formula  symmetry  case  theory  remark  result  expt.
ordered PbS0.8Se0.2  R-3m  -  MACE-MPA-0 (machine-learned potential)  -  formation enthalpy -0.5 eV atom⁻¹  -
Hf6O  P-31c  neutral H interstitial, 42-atom cell  DFT (r2SCAN)  -  mean density of states in a window of roughly ±0.4 eV centred on EF 0.525 states/eV per atom  -
ordered Ta0.5Nb0.5Al3  Cmmm  substitutional W impurity at the Nb site, under -0.75% of biaxial strain in the (010) plane ({001} on the underlying tetragonal axes), 1 in 4  optB88-vdW  doubtful: it includes the strain energy of another functional's geometry  substitutional energy 1.1 eV  -
PdPtBrCl3  -  atomically thin sheet  DFT (PBEsol)  -  mixing energy relative to isostructural PdPtCl4 and PdPtBr4 sheets 2.602 meV/atom  -
ordered Mg0.5Zn0.5O  Pmn21  neutral Mg vacancy, under +0.8% of biaxial strain in the (001) plane ({0001} on the underlying hexagonal axes), 32-atom cell  DFT (PBE)  -  mean radial shift ⟨Δr⟩ of the defect's first neighbours (negative if inward) 0.279 Å; maximum host-atom displacement 0.448 Å  -
NbSiC2  P63mc  (10-10) surface, 13.8 Å film  DFT (PBEsol)  -  mean density of states in a window of roughly ±0.2 eV centred on EF 0.277 states/eV per atom  -
ordered Sb2Se0.5S2.5  Cm  atomically thin sheet, 2 layers  PBE+D3(BJ)  doubtful  valence band maximum below the vacuum level 5.2 eV  -
GeSi2 (11-20) surface  P3m1  7.8 Å film, hydrogen-capped  DFT (r2SCAN)  -  surface energy referenced to the bulk and molecular H2 0.189 J m-2  -
MoSeS  C2/m  sheet, 2 layers  PBE+D3(BJ)  -  calculated Eg 1.1 eV  MoSeS (P3m1): optical gap = 1.68 eV (film, 1 layer, photoluminescence)
L12-ordered Cu3Ag  -  neutral Ag vacancy, 32-atom cell, Ag-rich  PET-OMAD-S (machine-learned potential)  -  ΔEf 1.2 eV  -
SnSiGe2  P3m1  In substituting for Si (site 3 of 3), 1 in 9  DFT (PBE)  -  lattice parameter a 4.210 Å; c lattice constant 20.49 Å; average distance from the impurity site to the 4 nearest atoms 2.668 Å; relative change in mean atomic volume 1.340 %  -
KLiTaNbO6  C2  -  DFT (PBEsol)  -  mean Ta–neighbor distance (6 nearest neighbors) 1.998 Å; mean Nb–neighbor distance (6 nearest neighbors) 1.983 Å  -
Ta3MoS8  -  atomically thin sheet  DFT (PBEsol)  -  mean density of states in a window of roughly ±0.4 eV centred on EF 0.517 states/eV per atom; highest Gamma-point phonon wavenumber of the calculated cell 393.4 cm-1  -
Co4Al3Fe  Im-3m  neutral Co vacancy, 32-atom cell  DFT (PBEsol)  -  mean density of states in a window of roughly ±0.4 eV centred on EF 0.566 states/eV per atom; spin polarisation of the electronic states near the Fermi level 11.08 %; total spin magnetic moment of the cell 17.04 Bohr magnetons; maximum atom-resolved spin moment 2.651 Bohr magnetons  -
marcasite-type ruthenium diarsenide (100) surface  -  13.6 Å film  DFT (PBEsol)  -  surface energy σ 2.3 J m-2  -
TaVN2 (11-20) surface  P-6m2  7.2 Å film  PET-MAD-S 1.6 (machine-learned potential)  -  surface energy σ 3.4 J m-2  -
plumbous bromide  P63mc  atomically thin sheet, 1 layer  rev-vdW-DF2  -  electron affinity χ 4.4 eV  -
Sr3P4  Cc  substitutional Si impurity at the P site (8-fold site), 1 in 16  r²SCAN+D3(BJ)  -  total spin magnetic moment of the cell 1 Bohr magnetons; maximum atom-resolved spin moment 0.121 Bohr magnetons  -
gallium orthotantalate (110) surface  I41/amd  9.1 Å film  PW91  doubtful: it includes the strain energy of another functional's geometry  surface energy σ 0.6 J m-2  -
Hg3Zn2SeTe4 (010) surface  Cm  9.0 Å film  DFT (PBE)  -  surface energy σ 0.1 J m-2  -
orthorhombic tridymite (SiO2)  C2221  (110) surface, 4.4 Å film  DFT (PBE)  -  surface energy σ 0.5 J m-2  SiO2 (amorphous): mean surface energy = 0.26 J/m² (296 K, total surface energy (enthalpy), heat of solution)
Cu3Au-type MnPt3 (111) surface  -  11.2 Å film  revPBE  -  magnetic moment per atom 1.1 μ_B/atom  -
open-framework elemental silicon (Si24)  -  -  DFT (PBE)  -  calculated minimum direct band gap 0.566 eV  smallest direct gap = 1.51 eV (single crystal, optical absorption)
MoSi (001) surface  P213  9.7 Å film  optB86b-vdW  -  mean density of states in a window of roughly ±0.2 eV centred on EF 0.715 states/eV per atom  -